compound; symmetry; case; experiment; theory; cell volume per atom [Å^3/atom]
Sc2AlN3; P-3m1; +2.4% uniaxial strain along [0001]; -; PBE; 11
HfRe2; P63/mmc; +0.75% biaxial strain in the (0001) plane; -; r2SCAN; 17
ZnTeCl; P21/m; -; -; LDA; 26
Sr2TiRuO6 (strontium titanium ruthenium oxide); P4/mmm; -; -; SevenNet-l3i5 (machine-learned potential); 12
SiC; P3m1; -; SiC (R3m): volume 10.33 Å³/atom (diffraction); PET-OMat-S (machine-learned potential); 11
Si8Ge7C; F-43m; +1% biaxial strain in the (001) plane; -; LDA; 19
Cs2PbO3 (cesium lead oxide); Cmcm; -; -; AM05; 23
Ti6MgAlC2; P4/mmm; -; -; PBEsol; 15
fluorite-type CoSi2; Fm-3m; -2% biaxial strain in the (001) plane; unstrained CoSi2 (Fm-3m): volume 12.87 Å³/atom (diffraction); vdW-DF; 13
SiGe; P63mc; -3% biaxial strain in the (11-20) plane; -; PBEsol; 21
Pd4GeSi; P-6; -; -; MACE-MPA-0 (machine-learned potential); 15
TaNbN2 (tantalum niobium nitride); P2/m; at 3 GPa; -; LDA; 10